DFT results

## hexagonal Ag1 Rh1 Se2 in P6_3/mmc, hexagonal
r2SCAN results
remark: has imaginary modes; without LO-TO splitting
highest-frequency Γ mode without LO–TO splitting: 273 cm-1

## triclinic Cr1 F5 Fe1 in P-1, triclinic
r2SCAN+U results
remark: has imaginary modes; without LO-TO splitting
highest-frequency Γ mode without LO–TO splitting: 712 cm-1

## monoclinic Ba2 O7 P1 V1 in Cm, monoclinic
r2SCAN results
remark: has imaginary modes; without LO-TO splitting
highest-frequency Γ mode without LO–TO splitting: 1066 cm-1

## monoclinic Ca6 Se5 Te1 in C2/m, monoclinic
r2SCAN+rVV10 results
remark: without LO-TO splitting
highest-frequency Γ mode without LO–TO splitting: 256 cm-1

## rhombohedral Bi2 Sr1 Te4 in R-3m, rhombohedral
r2SCAN+rVV10 results
remark: without LO-TO splitting
highest-frequency Γ mode without LO–TO splitting: 149 cm-1

## monoclinic Ba1 C1 Cl1 N1 S1 in P2_1/m, monoclinic
r2SCAN results
remark: without LO-TO splitting
highest-frequency Γ mode without LO–TO splitting: 2113 cm-1

## Cs2VF4 in I4/mmm
r2SCAN+U results
remark: without LO-TO splitting
highest-frequency Γ mode without LO–TO splitting: 390 cm-1

## monoclinic B1 Ba1 Bi1 Se4 in P2_1/m, monoclinic
r2SCAN+rVV10 results
remark: has imaginary modes; without LO-TO splitting
highest-frequency Γ mode without LO–TO splitting: 580 cm-1

## Ba2SrAl2As4 in C2/m
r2SCAN+rVV10 results
remark: without LO-TO splitting
highest-frequency Γ mode without LO–TO splitting: 376 cm-1

## cubic Al1 Cr4 Ni1 S8 in F-43m, cubic
r2SCAN results
remark: without LO-TO splitting
highest-frequency Γ mode without LO–TO splitting: 425 cm-1

## trigonal Be1 Se1 in P-3m1, trigonal
r2SCAN+rVV10 results
remark: without LO-TO splitting
highest-frequency Γ mode without LO–TO splitting: 512 cm-1
observed: Be1 Se1 (F-43m): highest zone-centre phonon 501 cm⁻¹ (film, Raman scattering)

## rhombohedral In1 O6 Rh1 Sr3 in R-3c, rhombohedral
r2SCAN results
remark: without LO-TO splitting
highest-frequency Γ mode without LO–TO splitting: 578 cm-1